DFT-r2SCAN gives low cristobalite (SiO₂) (uniaxial strain ε = -1.2% along [100]) a mean atomic volume of 14.2 Å3/atom. Measurements on unstrained SiO2 (P41212) find a volume of 14.35 Å³/atom (diffraction).
r²SCAN+SOC gives Bi₂Th (P4/nmm, no. 129) an E_f of -0.67 eV per atom.
GFN1-xTB (tight binding) predicts that Ru₃TiO₈ (C2/m, no. 12) (uniaxial strain ε = -2% along [001]) has an energy relative to the unstrained structure of 0.821 meV atom⁻¹ and a uniaxial tensile stress (negative in compression) of -2.397 GPa.
PBE0 predicts that ordered Hf₀.₅Zr₀.₅Cl₄ (P2, no. 3) has a calculated Eg of 5.65 eV.